revPBE run on VW2NbC4 (Pmm2), pressurized to 5 GPa finished: D(E) averaged from about 0.2 eV below to about 0.2 eV above EF = 0.663 states/eV per atom
DFT-r2SCAN run on AuCu3Sn4 (C2), biaxial ε∥ = +1%, (001) plane finished: atomic volume = 20 Å³/atom
B3LYP run on MgBi2TiO6 (R-3), biaxial ε∥ = +1.5%, (0001) plane finished: computed energy gap = 4.2 eV
DFT-PBEsol run on BaPbTi2O6 (P4/mmm), with the lattice vectors of BaPbSn2O6 (remark: doubtful) finished: CBM effective mass = 0.69 m₀
DFT-PBE run on Ti3Ni12Ga (P-6m2) finished: atomic volume = 12 Å³/atom
DFT (LDA) run on MnPS3 (C2/m), -1.5% uniaxial deformation along [010] finished: max. atomic spin moment ms = 4.511 Bohr magnetons; vs measured: unstrained MnPS3 (C2/m): ordered moment 4.43 μB (for Mn, by neutron diffraction)
GFN1-xTB (tight binding) run on WMoS4 (P-6m2), biaxial ε∥ = -3%, (0001) plane (remark: doubtful: it relaxed to a cell whose proportions differ from the given one's by over 8%) finished: atomic volume = 16 Å³/atom
PET-OMAD-S+D3(BJ) (machine-learned potential) run on Cs2HgSe (Fm-3m), with the lattice vectors of Cs2HgTe finished: longitudinal sound velocity vl (polycrystalline) = 1.889 km s⁻¹, transverse wave speed cT in a polycrystalline solid = 1.116 km s⁻¹, θD from the mean sound velocity = 108.6 K